Computed values

* rhombohedral InN$_2$Sc (space group No. 166), +1.5% biaxial strain in the (0001) plane: GLLB-SC calculated E$_{gap}$ 3.39 eV
* Al3B5Si (space group Amm2): PBE ρ 2.970 g/cm3, ⟨d$_{NN}$⟩ 1.972 Å, lattice parameter a 3.532 Å, cell length b 3.084 Å, length of lattice vector c 16.74 Å, mean distance d$_{avg}$ of the 3 nearest atoms from the Si site 1.973 Å
* PbSi5N8 (space group R-3m): GFN1-xTB (tight binding) (remark: doubtful) harmonic mean of the directional hole effective masses 2.637 m0
* monoclinic CoIrSi$_2$ (space group No. 4), +2.4% uniaxial strain along [001]: MACE-MPA-0 (machine-learned potential) mean atomic volume 12.2 Å³ per atom
* WSiC2 (space group P3m1): PBEsol ρ 8.546 g/cm3, ⟨d$_{NN}$⟩ 1.924 Å, lattice parameter a 3.088 Å, length of lattice vector c 16.66 Å, mean distance d$_{avg}$ of the 4 nearest atoms from the W site 2.042 Å
* monoclinic Ge$_2$N$_4$Si (space group No. 9), -1.2% biaxial strain in the (001) plane: PBEsol lattice parameter a 6.648 Å, cell length b 9.335 Å, length of lattice vector c 5.793 Å, ρ 5.169 g/cm3, ⟨d$_{NN}$⟩ 1.774 Å, shortest Ge–X distance (X in the first shell) 1.813 Å
* orthorhombic Ga$_2$Hg$_3$Zn$_3$ (space group No. 38): LDA (remark: doubtful) DOS near E$_F$ (about ±0.2 eV) 0.368 states/eV per atom
* MnCoSb2As2 (space group Pm), at 4 GPa: PET-OMat-S (machine-learned potential) mean atomic volume 17.5 Å³ per atom
* tetragonal Ba$_2$O$_9$PbSn$_3$ (space group No. 123): MACE-MPA-0 (machine-learned potential) lowest q = 0 optical phonon frequency ν$_{opt}$ (minus sign if imaginary) -94.03 cm-1
* orthorhombic AsCoNiP (space group No. 25), at 4 GPa: PET-OMat-S (machine-learned potential) mean atomic volume 12.8 Å³ per atom
* rhombohedral GeSSnTe (space group No. 160), +3.38% shear strain between [1-100] and [0001]: r2SCAN+rVV10 harmonic mean of the directional hole effective masses 0.102 m0, elastic strain energy 3.186 meV per atom, shearing stress 1.155 GPa
* hexagonal CCdTi$_2$ (space group No. 194): r²SCAN mean atomic volume 15.0 Å³ per atom
* orthorhombic Mn$_2$O$_4$Zn (space group No. 74), +0.5% biaxial strain in the (001) plane: LDA calculated E$_{gap}$ 0.00 eV [measured: Mn2O4Zn (spinel, I41/amd): band gap 1.7 eV (p-type)]
* LaBiAl2O6 (space group R32): RPBE calculated minimum direct band gap 2.723 eV
* monoclinic LaO$_4$Ta (space group No. 13), +1% uniaxial strain along [001]: r2SCAN+rVV10 mean atomic volume 13.7 Å³ per atom [measured: unstrained LaO4Ta (Cmc21): volume 13.72 Å³/atom (diffraction)]
* hexagonal Cu$_6$PtRh (space group No. 187): SevenNet-l3i5 (machine-learned potential) lowest q = 0 optical phonon frequency ν$_{opt}$ (minus sign if imaginary) 66.71 cm-1
* B3 AlAs: WC calculated E$_{gap}$ 1.42 eV [measured: band gap 2.2 eV (298 K)]
* trigonal Mg$_2$O$_3$Zn (space group No. 164): r²SCAN (remark: without LO-TO splitting) highest optical phonon frequency at Γ 635 cm-1
* monoclinic IrPdSi$_4$Ti$_2$ (space group No. 6), +1.5% uniaxial strain along [010]: r²SCAN mean atomic volume 14.5 Å³ per atom
* orthorhombic CoNiSi$_2$ (space group No. 31), -1% biaxial strain in the (100) plane: PBE DOS near E$_F$ (about ±0.2 eV) 0.341 states/eV per atom, elastic strain energy 0.940 meV per atom, average in-plane stress (tensile positive) -1.226 GPa
* B2 MgSc, +1% uniaxial strain along [110]: LDA lowest q = 0 optical phonon frequency ν$_{opt}$ (minus sign if imaginary) 273.6 cm-1
* ZrGeO4 (space group Pmn21), +3% biaxial strain in the (100) plane, other dimensions held: PBE harmonic mean of the directional hole effective masses 2.046 m0, elastic strain energy 23.52 meV per atom, average in-plane stress (tensile positive) 10.30 GPa
* Ru2CoPdSi8 (space group P4mm): PBE formation energy -0.31 eV atom⁻¹
* rhombohedral Mn$_2$S$_3$ (space group No. 167): PBE (remark: not the ground state) magnetization M 0.80 μ_B/atom